First-principles data

## Co5Pt6 (Immm)
GGA-PBEsol results
density of states within about 0.4 eV of the Fermi level: 1.224 states/eV per atom
spin polarisation near the Fermi level: -44.36 %
shear modulus (Hill average): 85.73 GPa
Young's modulus (Hill average): 227.3 GPa
largest spin moment on one atom: 1.931 μB
Poisson's ratio (Hill average): 0.326

## L12 Pt₃Sn (Pm3̄m), [110]–[001] shear strain: +3.6%
mBEEF results
calculated band gap: 0.0 eV

## Sc6MoO12 (R-3)
mBJ results
remark: doubtful
mean electron effective mass: 5.94 m_e

## Pb2GeCl6 (C2/m), on the lattice of Pb2GeBr6
r2SCAN+rVV10 results
hole mass (harmonic mean over directions): 1.736 m_e

## cubic C₄Cr₃Nb (Pm3̄m)
PET-OMat-S (machine-learned potential) results
volume: 10 Å³/atom

## 2H-WTe2 (P63/mmc)
r²SCAN results
remark: doubtful: it includes the strain energy of another functional's geometry
formation energy: -0.1 eV/atom
experiment: WTe2 (Pmn21): formation enthalpy -38 kJ/mol (single crystal, 298.15 K, fluorine combustion calorimetry)

## tetragonal AlGeO₆Ta (P4₂nm), uniaxial strain ε = +2% along [001]
GGA-PBEsol results
mean electron effective mass: 0.69 m_e

## Rb2Ag2ZrSe4 (C222), at 4 GPa
HSE06 results
calculated band gap: 2.5 eV

## cubic IrLi₂Mg (F4̄3m)
GGA-PBEsol results
lowest optical phonon at the zone centre (negative if imaginary): 201.0 cm⁻¹

## monoclinic C₇H₃F₂As (P2₁/m), pressure: 4 GPa
HSE12s results
calculated smallest direct gap: 2.877 eV

## rhombohedral ordered GaP₀.₈Sb₀.₂ (R3m)
rMS-RPBEl results
remark: doubtful: the gap is so narrow that the bands may be crossed or inverted
calculated band gap: 0.1 eV

## tetragonal Cl₅Na₂Tl (I4mm)
LDA results
hole mass (harmonic mean over directions): 1.881 m_e

## orthorhombic Nb₂Rh (Fmmm)
GGA-PBEsol results
transverse speed of sound in a polycrystal: 2.394 km/s
elastic Debye temperature: 318.1 K

## trigonal BCGe₂Nb₄ (P312)
GGA-PBEsol results
formation energy: -0.6 eV/atom

## Al5Ga3N8 (C222), +1.5% uniaxial strain along [100]
r²SCAN results
volume: 9 Å³/atom

## monoclinic CoGe₄Ir₂ (C2/m)
r²SCAN results
volume: 15 Å³/atom

## IrSbP (P21/c), +0.8% biaxial strain in the (001) plane
r²SCAN results
remark: doubtful
hole mass (harmonic mean over directions): 0.307 m_e

## monoclinic CCsN₅O₂ (Cc)
r²SCAN results
volume: 17 Å³/atom

## tetragonal Au₄Hg₂Y (I4/mmm)
PET-OMAD-S (machine-learned potential) results
elastic constant C44: 7.21 GPa
Poisson's ratio (Hill average): 0.422

## monoclinic Ni₈PSb₂ (C2/m)
r²SCAN results
volume: 12 Å³/atom

## tetragonal AlMn (P4/mmm), +2.4% equibiaxial strain in (001)
GGA-PBEsol results
remark: not the ground state
lattice constant a: 2.857 Å
lattice constant c: 3.098 Å
density: 5.380 g/cm³
mean distance to the nearest neighbour: 2.546 Å
shortest distance from Al to its first shell of neighbours: 2.546 Å
longest distance from Al to its first shell of neighbours: 2.857 Å
experiment: unstrained AlMn (P4/mmm): a = 2.773, c = 3.608 Å (powder, synchrotron X-ray diffraction); unstrained AlMn (τ (L1_0), P4/mmm): density 5.2 g/cm³

## Cs2TaBr6 (Fm-3m)
PET-MAD-S 1.6 (machine-learned potential) results
remark: without LO-TO splitting
highest zone-center phonon frequency: 204 cm-1

## SrCa3Cu4 (P3m1), +1% uniaxial strain along [1-100]
BEEF-vdW results
density of states within about 0.2 eV of the Fermi level: 0.556 states/eV per atom

## cubic CoO₆Pb₂Sb (Fm3̄m)
mBEEF results
density of states within about 0.2 eV of the Fermi level: 0.512 states/eV per atom
spin polarisation near the Fermi level: -99.14 %
largest spin moment on one atom: 2.973 μB

## tetragonal Cr₄Mg (I4/m), keeping the Cr₄Al lattice
WC results
density of states within about 0.2 eV of the Fermi level: 0.824 states/eV per atom

## cubic Ba₂MnMoO₆ (Fm3̄m)
GGA-PBEsol results
remark: doubtful: the k-mesh, or the interpolation on it, may be too coarse
bulk modulus: 91 GPa

## ScSbS (P4/nmm), +4.5% uniaxial strain along [001]
AM05 results
density of states within about 0.2 eV of the Fermi level: 0.141 states/eV per atom

## InAlSe2 (P4/mmm)
optPBE-vdW results
density of states within about 0.2 eV of the Fermi level: 0.480 states/eV per atom
mean Fermi velocity: 7.760 10⁵ m/s

## triclinic Br₅Cs₂Li₂Na (P1), chemically ordered, P1
LDA results
hole mass (harmonic mean over directions): 1.285 m_e

## trigonal CoNiPt (P3m1)
r²SCAN results
remark: without LO-TO splitting
highest zone-center phonon frequency: 297 cm-1

## orthorhombic Hf₅In (Cmmm)
r²SCAN results
calculated band gap: 0.0 eV

## orthorhombic Hg₄Se₄TeZn (Imm2), -2% equibiaxial strain in (001)
r²SCAN results
longest distance from Hg to its first shell of neighbours: 2.804 Å
strain normal to the (001) plane: 2.800 %